Calculated properties

trigonal tellurium
functional: DFT-PBE
elastic constant C33: 65.01 GPa
elastic constant C44: 30.16 GPa
Poisson's ratio (Hill average): 0.213
longitudinal speed of sound in a polycrystal: 2.615 km/s
transverse speed of sound in a polycrystal: 1.580 km/s
elastic Debye temperature: 159.5 K
measured: C33 71.7 GPa (trigonal, single crystal, 298 K), C44 32.7 GPa (trigonal, single crystal, 298 K), Poisson's ratio 0.33 (hexagonal), longitudinal speed of sound 2.61 km/s, transverse speed of sound 1.41 km/s (polycrystal, 98% dense, ultrasonic pulse-echo), Debye temperature 153 K (low-temperature value)

Nb3Se4 [P6_3/m, no. 176], in the unit cell of Nb3Te4
functional: DFT-PBEsol
elastic constant C33: 88.66 GPa
elastic constant C44: 38.21 GPa
Poisson's ratio (Hill average): 0.141
longitudinal speed of sound in a polycrystal: 3.171 km/s
transverse speed of sound in a polycrystal: 2.050 km/s
elastic Debye temperature: 228.2 K

CdCl2 (cadmium chloride) [R-3m, no. 166]
functional: r2SCAN+rVV10
elastic constant C33: 24.32 GPa
elastic constant C44: 7.35 GPa
Poisson's ratio (Hill average): 0.288

InAl4N5 [R-3m]
functional: DFT-PBEsol
elastic constant C33: 585.4 GPa
elastic constant C44: 157.4 GPa
Poisson's ratio (Hill average): 0.204
longitudinal speed of sound in a polycrystal: 9.489 km/s
transverse speed of sound in a polycrystal: 5.785 km/s
elastic Debye temperature: 910.2 K

Cd3SeTe2 [P3m1]
functional: DFT-PBE
elastic constant C33: 63.71 GPa
elastic constant C44: 11.94 GPa
Poisson's ratio (Hill average): 0.337
longitudinal speed of sound in a polycrystal: 3.199 km/s
transverse speed of sound in a polycrystal: 1.585 km/s
elastic Debye temperature: 163.5 K

ordered Cs0.5Rb0.5Cl0.5I0.5 [P4mm, no. 99]
functional: DFT-PBEsol
elastic constant C33: 13.08 GPa
elastic constant C44: 2.48 GPa
Poisson's ratio (Hill average): 0.298
longitudinal speed of sound in a polycrystal: 2.209 km/s
transverse speed of sound in a polycrystal: 1.184 km/s
elastic Debye temperature: 109.2 K

CaCuSi [P-62m]
functional: DFT-PBEsol
elastic constant C33: 151.3 GPa
elastic constant C44: 63.16 GPa
Poisson's ratio (Hill average): 0.255
longitudinal speed of sound in a polycrystal: 5.807 km/s
transverse speed of sound in a polycrystal: 3.329 km/s
elastic Debye temperature: 421.6 K

Zn4S2SeTe [P3m1]
functional: DFT-PBE
elastic constant C33: 113.0 GPa
elastic constant C44: 23.30 GPa
Poisson's ratio (Hill average): 0.291
longitudinal speed of sound in a polycrystal: 4.439 km/s
transverse speed of sound in a polycrystal: 2.411 km/s
elastic Debye temperature: 280.5 K